Computed values

When As substituting for S (site 2 of 2) in rhombohedral Cd3SSe2 (R3, rhombohedral) (1 out of 4) is calculated with TPSS, the theoretical largest spacing between adjacent energy levels near the Fermi level is 0.733 eV and the theoretical ε(lowest unoccupied) − ε(highest occupied) is 0.000 eV. We ran GGA-PBEsol on Cd substituting for Cu in CuInO2 (C2/m) (under +0.75% of biaxial strain in the (11-20) plane, 1 in 9) and found that its theoretical largest spacing between adjacent energy levels near the Fermi level is 0.234 eV and its theoretical ε(lowest unoccupied) − ε(highest occupied) is 0.000 eV. When tetragonal sodium hydride (I4/mmm, tetragonal) ((001) biaxial strain, ε_∥ = +1%) is calculated with GGA-PBEsol, the theoretical largest spacing between adjacent energy levels near the Fermi level is 3.535 eV and the theoretical ε(lowest unoccupied) − ε(highest occupied) is 3.535 eV. We ran LDA (VWN) on P substituting for S in tetragonal platinum(II) sulfide (25% P substitution) and found that its theoretical largest spacing between adjacent energy levels near the Fermi level is 0.532 eV and its theoretical ε(lowest unoccupied) − ε(highest occupied) is 0.000 eV. As measured, PtS (tetragonal, B17, P42/mmc) has a band gap of 0.64 eV (polycrystal, thermal gap, p-type). We ran HSE06@PBE on neutral Sn on the Ge site in orthorhombic SnGeO4 (Pnc2, orthorhombic) (24 atoms per supercell) and found that its theoretical largest spacing between adjacent energy levels near the Fermi level is 3.403 eV and its theoretical ε(lowest unoccupied) − ε(highest occupied) is 3.403 eV. We ran PBE+D3(BJ) on Cl substituting for O (site 2 of 6) in SnSiO4 (P2) (8.33% Cl) and found that its theoretical largest spacing between adjacent energy levels near the Fermi level is 1.689 eV and its theoretical ε(lowest unoccupied) − ε(highest occupied) is 0.000 eV. We ran r²SCAN on Te substituting for Sb (next to 4 Ga) in orthorhombic Ga3Al3P4Sb2 (Pmm2, orthorhombic) (1 out of 4) and found that its theoretical largest spacing between adjacent energy levels near the Fermi level is 0.929 eV and its theoretical ε(lowest unoccupied) − ε(highest occupied) is 0.000 eV. We ran LDA on tetragonal potassium tetrachloropalladate(II) (P4/mmm, tetragonal) ((001) biaxial strain, ε_∥ = +0.75%) and found that its theoretical largest spacing between adjacent energy levels near the Fermi level is 1.748 eV and its theoretical ε(lowest unoccupied) − ε(highest occupied) is 1.375 eV. Measurements on unstrained K2PdCl4 (P4/mmm) find an optical gap of 1.83 eV (single crystal, 8 K, optical absorption). We ran GGA-PBE on a neutral N monovacancy (site 3 of 8) in monoclinic SiGe5N8 (Pm, monoclinic) (28 atoms per supercell) and found that its theoretical largest spacing between adjacent energy levels near the Fermi level is 0.442 eV and its theoretical ε(lowest unoccupied) − ε(highest occupied) is 0.000 eV. When a sheet of SnGeHf2O6 is calculated with optB88-vdW, the theoretical largest spacing between adjacent energy levels near the Fermi level is 3.338 eV and the theoretical ε(lowest unoccupied) − ε(highest occupied) is 3.338 eV. We ran HSE06@PBE on zinc-blende ZnO and found that its theoretical largest spacing between adjacent energy levels near the Fermi level is 2.456 eV and its theoretical ε(lowest unoccupied) − ε(highest occupied) is 2.456 eV. In the lab, it shows a band gap of 3.27 eV (zinc blende). When Bi substituting for S (next to 3 Sn) in rhombohedral HfSn3S8 (R-3m, rhombohedral) (1 out of 32) is calculated with HSE, the theoretical largest spacing between adjacent energy levels near the Fermi level is 0.410 eV, the theoretical ε(lowest unoccupied) − ε(highest occupied) is 0.000 eV and the maximum local spin moment is 0.084 Bohr magnetons. When InGaAlP3 (P3m1) is calculated with HSE, the theoretical largest spacing between adjacent energy levels near the Fermi level is 1.876 eV and the theoretical ε(lowest unoccupied) − ε(highest occupied) is 1.876 eV. When Sb substituting for Si (site 1 of 3) in tetragonal GeSi9 (I-4, tetragonal) (1 out of 27) is calculated with SCAN, the theoretical largest spacing between adjacent energy levels near the Fermi level is 0.763 eV and the theoretical ε(lowest unoccupied) − ε(highest occupied) is 0.000 eV. We ran GGA-PBE on a neutral O monovacancy (site 1 of 3) in orthorhombic Sn3GeO8 (Immm, orthorhombic) (24 atoms per supercell) and found that its theoretical largest spacing between adjacent energy levels near the Fermi level is 0.729 eV and its theoretical ε(lowest unoccupied) − ε(highest occupied) is 0.729 eV. We ran r²SCAN on a neutral N monovacancy (site 4 of 6) in trigonal Sc3InAl2N6 (P3m1, trigonal) (48 atoms per supercell) and found that its theoretical largest spacing between adjacent energy levels near the Fermi level is 0.698 eV and its theoretical ε(lowest unoccupied) − ε(highest occupied) is 0.000 eV. When a neutral O vacancy (site 2 of 4) in Sn2GeSiO8 (Cmm2) (24-atom cell) is calculated with HSE06@PBE, the theoretical largest spacing between adjacent energy levels near the Fermi level is 3.080 eV and the theoretical ε(lowest unoccupied) − ε(highest occupied) is 3.080 eV. We ran HSE06@PBE on a neutral O monovacancy (4-fold site) in monoclinic lutetium niobate (P2/c, monoclinic) (24 atoms per supercell) and found that its theoretical largest spacing between adjacent energy levels near the Fermi level is 3.114 eV and its theoretical ε(lowest unoccupied) − ε(highest occupied) is 1.906 eV. We ran r2SCANh on a neutral S monovacancy (site 1 of 3) in monoclinic Pb2Sn4S3Se3 (Pm, monoclinic) (24 atoms per supercell) and found that its theoretical largest spacing between adjacent energy levels near the Fermi level is 0.870 eV and its theoretical ε(lowest unoccupied) − ε(highest occupied) is 0.870 eV. When Zr substituting for In in CdIn2O4 (I41/amd) (1 in 8) is calculated with GGA-PBEsol, the theoretical largest spacing between adjacent energy levels near the Fermi level is 0.923 eV and the theoretical ε(lowest unoccupied) − ε(highest occupied) is 0.000 eV. When neutral Hf on the Cd site in rhombohedral cadmium hafnate (R32, rhombohedral) (30 atoms per supercell) is calculated with HSE06@PBE, the theoretical largest spacing between adjacent energy levels near the Fermi level is 2.343 eV and the theoretical ε(lowest unoccupied) − ε(highest occupied) is 0.776 eV. When a neutral Se vacancy in zinc-blende ZnSe (F-43m) (32-atom cell) is calculated with HSE06@PBE, the theoretical largest spacing between adjacent energy levels near the Fermi level is 2.500 eV and the theoretical ε(lowest unoccupied) − ε(highest occupied) is 2.500 eV. When undoped ZnSe (F-43m) is measured, the band gap is 2.58 eV (298 K). We ran HSE06@PBE on cubic GaAl3N4 (P-43m, cubic) and found that its theoretical largest spacing between adjacent energy levels near the Fermi level is 4.680 eV and its theoretical ε(lowest unoccupied) − ε(highest occupied) is 4.680 eV. Measurements on Al0.75Ga0.25N (alloy, wurtzite, P63mc) find a band gap of 5.25 eV (film, 300 K, deep-UV photoluminescence). When orthorhombic LaY3N4 (Cmmm, orthorhombic) is calculated with r²SCAN, the theoretical largest spacing between adjacent energy levels near the Fermi level is 0.501 eV and the theoretical ε(lowest unoccupied) − ε(highest occupied) is 0.501 eV.